Computed values

trigonal Zn2GaSbN4 (space group P-3m1, trigonal) was studied in DD-r2SCANH with spin-orbit coupling, where its computed bandgap energy equals 1.2 eV.
Within DFT-HSE06, monoclinic GdSiO3 (space group P21/c, monoclinic) is found to have a computed bandgap energy of 5.1 eV.
Cs6Ag3MnTa2Te12 (space group Fddd) was studied in DFT-HSE06, where its computed bandgap energy equals 0.6 eV.
Within revTPSS, orthorhombic NiBi3 (space group Pnma, orthorhombic) is found to have a computed bandgap energy of 0.0 eV. In experiments on it, the band gap is 0 eV (a metal, no gap).
Within DFT-r2SCAN, monoclinic CeZr6Sn16TcO48 (space group C2/m, monoclinic) is found to have a computed bandgap energy of 1.0 eV.
Within DFT-HSE06, ZnAl2SiAs4 (space group Pmn21) is found to have a computed bandgap energy of 1.9 eV.
Within r2SCAN+rVV10, monoclinic NiTiF8 (space group C2/m, monoclinic) is found to have a computed bandgap energy of 0.4 eV.
Within DFT-HSE06, monoclinic (AsF5)15(COF4) (space group Cm, monoclinic) is found to have a computed bandgap energy of 5.6 eV.